DFT results

NaAgHgGeSSe3 in P1, no. 1; HSE06; computed E_gap: 1.21 eV
ordered Mg0.25Zn0.75S in P-43m, no. 215; LDA; computed E_gap: 2.33 eV [experiment: Mg0.25Zn0.75S (alloy, P63mc): band gap = 3.95 eV (film, 300 K, optical transmission)]
YSc2GaN4 in R3m, no. 160; HSE06; computed E_gap: 1.50 eV
zinc blende cadmium selenide in F-43m, no. 216, (110) plane strained biaxially by +1%; PBEsol; computed E_gap: 0.40 eV [experiment: unstrained CdSe (zincblende, F-43m): band gap = 1.7 eV (300 K)]
TaAsO5 in P4/nmm, -1.2% uniaxial strain along [110]; r2SCAN+rVV10; computed E_gap: 4.28 eV
BaIn2Ga2 in I4/mmm, no. 139, at p = 4 GPa; HSEsol+SOC; computed E_gap: 0.00 eV
lanthanum lutetium oxide (LaLuO3) in R-3, no. 148; rVV10; computed E_gap: 3.60 eV [experiment: LaLuO3 (perovskite, Pnma): optical gap = 5.6 eV]
omega-phase titanium, uniaxially strained by +1.5% along [0001], zero transverse strain; PBEsol; computed E_gap: 0.00 eV [experiment: unstrained Ti (P63/mmc): band gap = 0 eV (a metal, no gap)]
barium zincate (BaZnO2) in Cmcm, no. 63, (001) plane strained biaxially by -0.5%; HSE06; computed E_gap: 3.92 eV
Ba2CuO2F in R-3m, +1% biaxial strain in the (0001) plane; HSE06; computed E_gap: 3.77 eV
TiCuAl5 in P4/mmm, no. 123; OFR2; computed E_gap: 0.00 eV
ordered Sn0.125Ge0.625Si0.25 in Cmm2, no. 35, (001) plane strained biaxially by +1.5%; HSE06; computed E_gap: 0.35 eV
MoPt2Se4Te2 in C2/m, no. 12; PBEsol; computed E_gap: 0.00 eV
TaMn4Ru in F-43m, no. 216, (111) plane strained biaxially by -1%; HISS; computed E_gap: 0.00 eV
strontium peroxide (SrO2) in Immm, no. 71, ε_[100] = +2%, uniaxial; LDA; computed E_gap: 2.04 eV
Hg4S2SeTe in C2/m, on the lattice of Pb4S2SeTe; TM (remark: doubtful: a control may not isolate what it is meant to, or may not be quite as described); computed E_gap: 0.00 eV